DFT results

Within GGA-PBEsol, HfTiC2O8 in I-4m2 (at 1.5 GPa) is found to have a theoretical band gap of 2.30 eV.
Al1 Bi2 Tl1 in P4/mmm, no. 123 was studied in PBE+SOC, where its theoretical band gap equals 0.00 eV.
A sheet of BiOI (+1% uniaxial strain along a shortest lattice vector) was studied in PBE0@PBE, where its theoretical band gap equals 3.13 eV.
Within GLLB-SC, CdMgZn2Te4 in Pmm2 (+4.5% uniaxial strain along [010], other dimensions held) is found to have a theoretical band gap of 1.61 eV.
ordered Mg0.5Zn0.5Se in Cm, no. 8 (+1.2% uniaxial strain along [001]) was studied in HSE06@PBE, where its theoretical band gap equals 2.80 eV.
cubic BAs in F-43m (+0.5% biaxial strain in the (001) plane) was studied in GW (G0W0@PBE), where its theoretical band gap equals 1.69 eV. Measurements on unstrained BAs (cubic (zinc blende), F-43m) find a band gap of 1.82 eV (single crystal, 300 K, UV-visible absorption).
Within B3LYP, MgZrO3 in P4mm is found to have a theoretical band gap of 4.19 eV.
Within optB88-vdW, S4 Ta1 W1 in P-6m2, no. 187 (+0.8% uniaxial strain along [11-20]) is found to have a theoretical band gap of 0.00 eV.